Simulation summary

wurtzite BP, at p = 6 GPa by PET-OMat-S+D3(BJ) (machine-learned potential) (remark: without LO-TO splitting) → highest Γ-point phonon frequency 845 cm^-1; vs observed: BP (zinc blende, F-43m) at ambient pressure: highest zone-centre phonon 794 cm⁻¹ (300 K, Raman scattering)
CdZn2SeTe2 (I-4m2) by DFT-PBEsol (remark: without LO-TO splitting) → highest Γ-point phonon frequency 195 cm^-1